Within r²SCAN, alpha-MgH2 (P42/mnm) is found to have an average volume per atom of 10.0 Å^3/atom. As measured, it has a volume of 10.27 Å³/atom (diffraction). TaNbO5 (Cm) was studied in HSE06@PBE, where its calculated Eg equals 4.68 eV. Si (Ia-3) was studied in spline MEAM (force field), where its aggregate shear-wave velocity VS equals 6.280 km/s and its Debye temperature from elastic constants equals 810.0 K. When it is measured, the Debye temperature is 517 K (polycrystal, calorimetric, low-temperature heat capacity). When Si (Fd-3m) is measured, the transverse speed of sound is 5.34 km/s. Within PBE, ordered Zr0.5Ti0.5Si (Pmm2) is found to have a ΔEf of -0.51 eV atom⁻¹. RbTaF3 (Pm-3m) was studied in PBE (remark: doubtful: a missing or small moment may come from starting with too little spin, or none), where its ΔEf equals -1.79 eV atom⁻¹. Within HSE06@PBE, GeSi2N4 (Pm) (-2.4% biaxial strain in the (100) plane, other dimensions held) is found to have a calculated direct band gap of 5.378 eV. Hf3Zr2S10 (P-3m1) was studied in HSE06@PBE, where its calculated Eg equals 1.67 eV. K2AgSbCl6 (Fm-3m) (at 1 GPa) was studied in GLLB-SC, where its calculated direct band gap equals 3.209 eV. Within HSE06, ordered W0.5Mo0.5STe (P3m1) is found to have a calculated direct band gap of 1.590 eV. Within rev-vdW-DF2, Pb2Sc2Se5 (P-3m1) (P-3m1 order with 43% unlike pairs) is found to have an average volume per atom of 26.6 Å^3/atom. Within rev-vdW-DF2, ordered Ge0.5Sn0.5O (P4/nmm) is found to have a crystallographic density Dx of 5.780 g/cm3, an average distance from each atom to its closest neighbor of 2.165 Å, a lattice parameter a of 3.730 Å, a lattice parameter c of 9.225 Å and a Ge-site bond length averaged over the 4 nearest neighbours of 2.111 Å. AlPSe4 (I222) (on the lattice of AlPS4) was studied in r²SCAN, where its calculated direct band gap equals 1.599 eV. KFeTe2 (C2/c) was studied in PBE, where its net magnetization equals 0.00 μB per atom. trigonal Mg3Bi2 was studied in PET-OMat-S (machine-learned potential), where its average volume per atom equals 28.7 Å^3/atom. Within PBEsol, Ti3GaO6 (R3) is found to have an average DOS within approximately ±0.2 eV of the Fermi level of 0.624 states/eV per atom, an electron spin polarization in an energy window around EF of 8.28 % and a largest on-site spin moment of 0.263 μB. Within PBE, S (P3221) is found to have a calculated direct band gap of 2.529 eV.